Within HSE06, a sheet of Sn2SeTe (-2.4% biaxial strain in its plane) is found to have a mean distance to the closest neighbouring atom of 2.820 Å, a z_max − z_min of the atomic positions of 9.258 Å, a d_min(Se–first shell) of 2.744 Å and a largest Se–ligand distance in the first coordination shell of 2.832 Å.

Within PBEsol, Ta3VO8 in I-42m is found to have a total magnetic moment per atom of 0.33 μB per atom.

Within LDA, tetragonal RbIF in I4/mmm is found to have an atomic volume of 28.0 A^3/atom.

Within PBEsol+DMFT, tetragonal CoZnSe2 in P-4m2 (remark: not the ground state) is found to have a largest lasting magnetic moment of any d shell in the paramagnetic regime of 2.827 μ_B and a largest instantaneous d-shell magnetic moment of 2.866 μ_B.

orthorhombic Zn4Pd4La3 in Immm was studied in r2SCAN, where its atomic volume equals 20.5 A^3/atom.

Within PBE, La3Pd2Ni2Zn4 in Immm is found to have an enthalpy of formation of -0.52 eV/atom.

Experimentally, Pd (Fm-3m) has a transverse speed of sound of 1900 m/s, or 1.9 km/s (fcc) and a Debye temperature of 274 K (compiled low-temperature limit). Within PBEsol, Pd in Fm-3m is found to have a transverse acoustic velocity v_T in polycrystalline form of 2.100 km/s and an elastic Debye temperature θ_D of 288.9 K.

monoclinic Fe5Si in C2/m (spins ferromagnetic) was studied in r2SCAN+rVV10, where its DOS within ~0.2 eV of E_F equals 0.530 states/eV per atom, its spin polarisation in the vicinity of the Fermi level equals -30.76 % and its largest local magnetic moment (spin contribution) equals 2.699 μ_B.

Sr2CaB2Se6 in C2/m (on the lattice of Ba2CaB2Se6) was studied in N12, where its electron effective mass m* equals 0.97 m₀.

CaCr2S4 in P2/m (spins parallel) was studied in PBEsol, where its total magnetic moment per atom equals 0.86 μB per atom.

orthorhombic Mo2AsN in Pmm2 was studied in PBEsol, where its calculated band gap equals 0.00 eV.

Within SevenNet-0 (machine-learned potential), RuCoAg2Al6 in P3m1 (on the lattice of RuCoCu2Al6) is found to have a polycrystalline shear modulus in the Voigt-Reuss-Hill approximation of 43.95 GPa, a Young's modulus (Voigt–Reuss–Hill average) of 123.2 GPa, an elastic stiffness coefficient c11 of 265.5 GPa, an elastic stiffness coefficient c12 of 188.6 GPa, an elastic stiffness coefficient c13 of 159.8 GPa and an elastic stiffness coefficient c33 of 340.5 GPa.